{"compound": "Al1 Cu2 S3", "space_group": "Cc, #9", "method": "r²SCAN+rVV10", "net magnetic moment [μB/atom]": 0.00}
{"compound": "In1 Lu1 Pt1", "space_group": "P-62m, #189", "method": "r²SCAN", "net magnetic moment [μB/atom]": 0.00}
{"compound": "SmPd2Al3", "space_group": "P6/mmm", "method": "r²SCAN", "remark": "4f moments left out", "net magnetic moment [μB/atom]": 0.00, "expt.": "saturation moment per atom 0.02667 μB (single crystal, 1.9 K, SQUID magnetometry)"}
{"compound": "NdFeO3 perovskite", "method": "r²SCAN", "remark": "4f moments left out", "net magnetic moment [μB/atom]": 0.00}
{"compound": "As4 Mg1", "space_group": "P4_12_12, #92", "method": "r²SCAN", "net magnetic moment [μB/atom]": 0.00}
{"compound": "Al1 In1 Pd2", "space_group": "P4/mmm, #123", "method": "PBEsol", "net magnetic moment [μB/atom]": 0.00}
{"compound": "Ca1 N3 Ti2", "space_group": "P-3m1, #164", "method": "r²SCAN", "net magnetic moment [μB/atom]": 0.00}
{"compound": "Mg3 O14 P2 Pb3 Te1", "space_group": "P321, #150", "method": "r²SCANh", "net magnetic moment [μB/atom]": 0.00}
{"compound": "diamond cubic Sn", "method": "r²SCAN+rVV10", "net magnetic moment [μB/atom]": 0.00}
{"compound": "ThPt2Ge2", "space_group": "P4/nmm", "method": "r²SCAN", "net magnetic moment [μB/atom]": 0.00}
{"compound": "Ga1 In3 Te4", "space_group": "I-42m, #121", "method": "r²SCAN", "net magnetic moment [μB/atom]": 0.00}
{"compound": "CoFe3(PO4)4", "space_group": "Pm", "method": "r²SCAN+U", "net magnetic moment [μB/atom]": 0.04}
{"compound": "Ag1 Al1 S1 Te1", "space_group": "Cc, #9", "method": "HSEsol", "net magnetic moment [μB/atom]": 0.00}
{"compound": "CaRhBe", "space_group": "P4/nmm", "method": "vdW-DF3-opt2", "net magnetic moment [μB/atom]": 0.00}
{"compound": "Ag3 Zr2", "space_group": "P4/nmm, #129", "method": "r²SCAN", "net magnetic moment [μB/atom]": 0.00}
{"compound": "S4 Si1 Sr2", "space_group": "P2_1/m, #11", "method": "r²SCAN", "net magnetic moment [μB/atom]": 0.00}
{"compound": "D024 TiPt3", "space_group": "P6_3/mmc, #194", "method": "r²SCAN", "net magnetic moment [μB/atom]": 0.00}
{"compound": "Al1 Zn4", "space_group": "R-3m, #166", "method": "r²SCAN", "net magnetic moment [μB/atom]": 0.00}
{"compound": "Ir2 La1 Zn4", "space_group": "I4/mmm, #139", "method": "r²SCAN", "net magnetic moment [μB/atom]": 0.00}
{"compound": "chalcopyrite CuAlS2", "space_group": "I-42d, #122", "method": "HSE06", "net magnetic moment [μB/atom]": 0.00}
{"compound": "O4 Th1 Ti1", "space_group": "I4_1/a, #88", "method": "r²SCAN", "net magnetic moment [μB/atom]": 0.00}
{"compound": "CdTa2O6", "space_group": "Pbcn", "method": "HSE06", "net magnetic moment [μB/atom]": 0.00}
{"compound": "Fe4Ni3", "space_group": "P-1", "method": "r²SCAN", "net magnetic moment [μB/atom]": 1.91}
{"compound": "Co2NbSn", "space_group": "Fm-3m", "method": "r²SCAN", "net magnetic moment [μB/atom]": 0.75, "expt.": "saturation moment per atom 0.13 μB (L2_1)"}